First-principles data

CdHgZn₂Se₄ (space group P3m1), [112̄0]–[11̄00] shear strain: +6.75%
functional: PET-OMAD-S (machine-learned potential)
lowest optical phonon at the zone centre (negative if imaginary): 20.19 cm⁻¹

SrSbNO₂ (space group Ima2)
functional: HSE06 hybrid DFT
calculated smallest direct gap: 1.558 eV

ZrSn₃S₈ (space group R3̄m)
functional: HSE06+D3(BJ)
remark: without LO-TO splitting
highest zone-center phonon: 357 cm-1

Sc4Ag4AlIn3 (space group Imm2)
functional: PET-OMat-S (machine-learned potential)
bulk modulus: 74 GPa

Ca₄Ta₂O₉ (space group P6₃/m)
functional: SG4
calculated band gap: 4.53 eV

Nb₃Ta₄Mo (space group P4/mmm)
functional: DFT (PBEsol)
remark: without LO-TO splitting
highest zone-center phonon: 221 cm-1

MgTi₂O₄ spinel (space group Fd3̄m), (110)-plane biaxial strain: +3%
functional: r2SCAN meta-GGA
volume: 11.1 Å³/atom

IrRhZnAl (space group F4̄3m)
functional: r2SCAN meta-GGA
resistivity at 300 K: 2.8 μΩ cm

ZrTi₂Ni₃Si₃ (space group P3m1), (0001)-plane biaxial strain: +1.5%
functional: DFT (PBEsol)
remark: doubtful
mean electronic relative permittivity: 21.28
long-wavelength refractive index (mean over directions): 4.613

LuCo₄Au (space group F4̄3m)
functional: mBEEF
calculated band gap: 0.00 eV

SrAs₃ (space group C2/m), lattice parameters set to BaAs₃ values
functional: DFT (PBEsol)
density of states within about 0.2 eV of the Fermi level: 0.135 states/eV per atom

Na₄Be₄AsP₃ (space group I4mm)
functional: WC
calculated band gap: 1.47 eV

LiHSe (space group Ama2)
functional: r2SCAN meta-GGA
volume: 18.3 Å³/atom

AgIn₃As₂S₂ (space group P4̄m2), external pressure of 1.5 GPa
functional: HSE06 hybrid DFT
calculated band gap: 0.74 eV

HfS₂ (space group R3̄m), external pressure of 1.5 GPa
functional: r²SCAN+D3(BJ)
lowest optical phonon at the zone centre (negative if imaginary): 162.4 cm⁻¹

1T-NiTe₂ (space group P3̄m1)
functional: DFT-LDA
volume: 21.1 Å³/atom
experimental value: volume = 22.94 Å³/atom (diffraction)

Rb₃KSe₂ (space group P4̄m2), lattice parameters set to Rb₃KS₂ values
functional: HSE06 hybrid DFT
calculated band gap: 2.90 eV

CuHfSn (space group P63mc), on the lattice of CuTiSn
functional: HSE06 hybrid DFT
density of states within about 0.2 eV of the Fermi level: 0.271 states/eV per atom

Zn₃V₂O₈ (space group P1̄), external pressure of 5 GPa
functional: Hartree-Fock
volume: 12.1 Å³/atom

Y2ScCu3 (space group P4/mmm)
functional: PET-OMAD-S (machine-learned potential)
elastic constant C44: 38.77 GPa
Poisson's ratio (Hill average): 0.301
longitudinal speed of sound in a polycrystal: 4.537 km/s
transverse speed of sound in a polycrystal: 2.419 km/s
elastic Debye temperature: 302.4 K

SrAg₂Zn (space group R3̄m)
functional: DFT (PBEsol)
remark: without LO-TO splitting
highest zone-center phonon: 173 cm-1

Ca₄TaSbN₆ (space group C2)
functional: r²SCAN+SOC
electron effective mass: 0.52 m_e

HfPd2 (space group P6/mmm)
functional: HSE06 hybrid DFT
remark: without LO-TO splitting
highest zone-center phonon: 218 cm-1

MgLaNO (space group P4/mmm)
functional: vdW-DF3-opt1
remark: without LO-TO splitting
highest zone-center phonon: 490 cm-1

Li2CdSiSe4 (space group I-4)
functional: HSE06 hybrid DFT
remark: without LO-TO splitting
highest zone-center phonon: 420 cm-1

epsilon-InSe (space group P6̄m2), external pressure of 2 GPa
functional: rev-vdW-DF2
volume: 28.0 Å³/atom

Cs₂PtCl₂Br₂ (space group Pmm2), -3% biaxial strain in (001), no Poisson relaxation
functional: r2SCAN meta-GGA
static dielectric constant: 4.5

YRhPtZn (space group F4̄3m)
functional: optB88-vdW
density of states within about 0.2 eV of the Fermi level: 0.515 states/eV per atom
mean Fermi velocity: 4.359 10⁵ m/s

Pb₂FeNbO₆ (space group P4/mmm)
functional: r²SCAN+rVV10
density of states within about 0.2 eV of the Fermi level: 0.117 states/eV per atom
spin polarisation near the Fermi level: -57.71 %
largest spin moment on one atom: 3.983 μB
experimental value: PbFe0.5Nb0.5O3 (alloy, rhombohedral perovskite, R3): ordered moment = 0.8 μB (polycrystal, for Fe, 77 K, neutron diffraction)

CsNbI₆ (space group R3̄m)
functional: SCAN+rVV10
formation energy: -1.02 eV/atom

Pb₄SSe₂Te (space group P4mm)
functional: DFT (PBEsol)
lattice constant a: 4.342 Å
lattice constant c: 12.42 Å
density: 8.127 g/cm³
mean distance to the nearest neighbour: 2.943 Å

SrCd₂P₂ (space group P3̄m1)
functional: r2SCAN meta-GGA
volume: 24.1 Å³/atom